{"compound": "hcp Cd", "system": "P = 3 GPa", "experiment": "Cd (P63/mmc) at ambient pressure: volume 21.59 Å³/atom (diffraction)", "method": "PBEsol+D3(BJ)", "mean atomic volume [Å^3/atom]": 19.0}
{"compound": "antifluorite Na2S", "space_group": "Fm-3m", "system": "+2% biaxial strain in the (001) plane", "experiment": "unstrained Na2S (antifluorite, Fm-3m): bulk modulus 49.4 GPa (isothermal, literature value used as model input)", "method": "DFT (PBEsol)", "bulk modulus B0 [GPa]": 26}
{"compound": "L21 AlCu₂Ti", "experiment": "volume 13.66 Å³/atom (diffraction)", "method": "optB88-vdW", "mean atomic volume [Å^3/atom]": 13.6}
{"compound": "Cu₂SnSb", "space_group": "No. 187", "method": "PET-OMat-S (machine-learned potential)", "remark": "without LO-TO splitting", "highest Γ-point phonon frequency [cm^-1]": 217}
{"compound": "Zn₂STe", "space_group": "No. 115", "system": "(001)-plane biaxial strain: -1.5%", "method": "DFT (PBEsol)", "G_VRH [GPa]": 27.61, "modulus of elasticity (Hill average) [GPa]": 72.70, "C11 [GPa]": 114.5, "C12 [GPa]": 31.36, "C13 [GPa]": 52.57}
{"compound": "TiSiC₂", "space_group": "No. 156", "system": "+2% uniaxial deformation along [0001]", "method": "DFT (PBEsol)", "remark": "without LO-TO splitting", "highest Γ-point phonon frequency [cm^-1]": 717}
{"compound": "AlIn₂N₃", "space_group": "No. 164", "method": "DFT (PBE)", "calculated lowest direct band-gap energy E_dir [eV]": 0.950}
{"compound": "L10 AuCu", "space_group": "P4/mmm", "experiment": "volume 14.39 Å³/atom (diffraction)", "method": "DFT (PBEsol)", "mean atomic volume [Å^3/atom]": 14.2}
{"compound": "MoAl₂", "space_group": "No. 123", "method": "PET-OMAD-S (machine-learned potential)", "bulk modulus B0 [GPa]": 112}
{"compound": "LiBaF3", "space_group": "Pm-3m", "system": "+1% uniaxial strain along [001]", "method": "PET-OMat-S (machine-learned potential)", "mean atomic volume [Å^3/atom]": 13.3}
{"compound": "YAgSn", "space_group": "P63mc", "method": "r2SCAN meta-GGA", "remark": "doubtful", "ab-plane electron-phonon resistivity at 300 K [μΩ-cm]": 25.06, "phonon resistivity ρph parallel to c at T = 300 K [μΩ-cm]": 70.36, "EPC constant λ": 0.078, "electronic mean free path ℓ at 300 K [nm]": 28.68}
{"compound": "Li₈Se₃S", "space_group": "No. 221", "method": "PET-OMAD-S (machine-learned potential)", "G_VRH [GPa]": 25.84, "modulus of elasticity (Hill average) [GPa]": 61.98, "maximum zone-centre phonon frequency ω_max of the modelled cell [cm^-1]": 464.5, "E_mix (ref. Li₂S and Li₂Se, both Fm3̄m) [meV atom⁻¹]": 4.368, "Poisson's ratio from the Hill-averaged bulk and shear moduli": 0.199, "longitudinal sound speed in the polycrystalline material [km s⁻¹]": 5.084}
{"compound": "half-Heusler NiLuSb", "space_group": "No. 216", "method": "HSE06 hybrid DFT", "calculated energy band gap [eV]": 0.38}
{"compound": "w-BN", "space_group": "P63mc", "method": "DFT (PBE)", "CBM effective mass [m_e]": 0.42}
{"compound": "rock-salt CaO", "space_group": "No. 225", "system": "P = 16 GPa", "experiment": "CaO (Fm-3m) at ambient pressure: volume 13.97 Å³/atom (293 K, diffraction)", "method": "DFT-LDA", "mean atomic volume [Å^3/atom]": 11.8}
{"compound": "rock-salt NbC", "space_group": "Fm-3m", "system": "-1.2% uniaxial strain along [110]", "experiment": "unstrained NbC (Fm-3m): volume 11.16 Å³/atom (diffraction)", "method": "PET-OMAD-S (machine-learned potential)", "mean atomic volume [Å^3/atom]": 11.0}